First-principles data

quartz-type germanium(IV) oxide, (11$\bar{2}$0) in-plane biaxial strain of +0.75% | DFT-PBE | calculated minimum vertical band gap 3.263 eV; vs experiment: unstrained GeO2 (hexagonal, quartz type, P3121): band gap 6.6 eV
In$_4$O$_4$SeTe (C2/m, No. 12) | MACE-MPA-0 (machine-learned potential) | volume 19.5 Å³/atom
hcp gold (P6$_3$/mmc, No. 194), +1% (11$\bar{2}$0) biaxial strain, out-of-plane dimension fixed | r2SCAN+D4 | calculated electronic band gap 0.00 eV; vs experiment: unstrained Au (Fm-3m): band gap 0 eV (a metal, no gap)
LiAgCO$_3$ (P1, No. 1), P1 ordering, 67% unlike pairs | PBEsol+D3 (remark: doubtful: it relaxed to a cell whose proportions differ from the given one's by over 8%) | total energy minus that of the P21 configuration in which 67% of pairs are unlike 23.97 meV atom⁻¹